We ran DFT-PBE on orthorhombic PbSnTe₂ (No. 51) ((001) biaxial strain, ε = +1%) and found that its calculated band gap is 0.0 eV. We ran DFT-r2SCAN on tetragonal La₂RuAlO₆ (No. 87) (+2.4% uniaxial deformation along [001]) (remark: doubtful: the cells may be in different spin or electronic states, so their differences needn't come from the stated change) and found that its density of electronic states g(E) within roughly 0.2 eV on either side of the Fermi level is 0.175 states/eV per atom, its spin polarization near the Fermi level is -98.86 % and its largest single-site spin moment (m_max) is 0.607 Bohr magnetons. We ran rSCAN on tetragonal BaPbTi₂O₆ (No. 123) (remark: doubtful) and found that its average electron effective mass is 0.68 m_0. When tetragonal PbSrZrSnO₆ (No. 123) is calculated with mBJ, the average electron effective mass is 0.49 m_0. We ran DFT-PBEsol on tetragonal AlGaP₂ (No. 115) (-3% equibiaxial strain in (001), other strain components zero) and found that its average electron effective mass is 0.34 m_0. We ran DFT-PBE on KNaH2S2 (Pm) (-1.5% biaxial strain in the (001) plane, other dimensions held) and found that its elastic strain energy is 0.644 meV/atom and its average in-plane stress (tensile positive) is -0.336 GPa. When trigonal Ga₃PAs₂ (No. 156) ((0001) biaxial strain, ε = +1.5%) is calculated with GW (G0W0@PBEsol), the calculated band gap is 0.9 eV. We ran DFT-PBEsol on monoclinic HfVSe₄ (No. 7) ((001) biaxial strain, ε = +0.75%) and found that its net spin moment is 0.2 Bohr magnetons per atom. When TaNb2VO10 (Pm) is calculated with rSCAN, the calculated band gap is 1.3 eV. We ran HSE06@PBE on hexagonal CdS (No. 186) (lattice fixed to that of CdSe) and found that its calculated direct gap E_g,dir is 1.766 eV. Experimentally, unstrained CdS (P63mc) has a band gap of 2.42 eV. We ran DFT-r2SCAN on tetragonal Ba₂BiNbO₆ (No. 123) (P = 7.5 GPa) and found that its atomic volume is 15 Å^3/atom. We ran optB88-vdW on AuIn3 (Pm-3n) and found that its E_form is 0.0 eV/atom. We ran HSE06@PBE on tetragonal Sr₃Hf₂ZrO₉ (No. 123) ((001) biaxial strain, ε = -1.5%) and found that its calculated band gap is 5.4 eV. We ran RPBE on rhombohedral YSc₂Ga₂N₅ (No. 160) and found that its average electron effective mass is 0.43 m_0. We ran SCAN on glaserite-type K₃NaSe₂O₈ (No. 164) and found that its calculated band gap is 4.5 eV. We ran DFT (LDA) on rhombohedral La₃Co₂ (No. 148) (remark: doubtful: it includes the strain energy of another functional's geometry) and found that its E_form is 0.0 eV/atom. When vacancy-ordered double perovskite Cs₂HfCl₆ is calculated with DFT-HSE06, the calculated direct gap E_g,dir is 5.224 eV. Measurements on Cs2HfCl6 (Fm-3m) find an optical gap of 5.6 eV (powder, photoluminescence excitation maximum of the intrinsic 375 nm emission). We ran DFT-PBE on LiNbO3-type ZnTiO₃ (+1.5% axial strain along [11̄00] at fixed cross-section) and found that its average nearest-neighbor distance is 1.905 Å, its shortest Ti nearest-neighbour distance is 1.865 Å and its maximum first-shell bond length around titanium is 1.878 Å. We ran PET-OMat-S (machine-learned potential) on tetragonal BaPd₂Bi₂ (No. 123) and found that its polycrystalline shear modulus in the Voigt-Reuss-Hill approximation is 15.62 GPa, its Hill-averaged Young's modulus is 42.29 GPa, its elastic stiffness constant C11 is 81.61 GPa, its elastic stiffness constant C12 is 21.82 GPa, its elastic stiffness constant C13 is 43.01 GPa and its elastic stiffness constant C33 is 54.81 GPa. We ran DFT (LDA) on trigonal MgCdHgTe₃ (No. 156) and found that its E_form is -0.4 eV/atom. We ran DFT-PBEsol on CsCNSe (Pnma) and found that its average electron effective mass is 0.84 m_0. When a two-dimensional crystal of Sn₂Se₃S is calculated with DFT-PBE, the ionization energy is 6.1 eV. We ran DFT-PBE on tetragonal KNaGa₂Te₄ (No. 97) (+2% uniaxial deformation along [110]) and found that its calculated band gap is 0.4 eV. When β-tin Si (No. 141) (+2% equibiaxial strain in (001), other strain components zero) is calculated with PET-OMAD-S (machine-learned potential), the lowest ω_opt(Γ) (< 0 if imaginary) is 131.7 cm⁻¹.